Benchmark for C27H20OSe2 (P-1)

### Volume
| source | value | notes |
|---|---|---|
| rVV10 | 10.45 Å³/atom | calculated |
| HSE06+D3 | 10.71 Å³/atom | calculated |
| measured | 11.08 Å³/atom | 298 K, diffraction |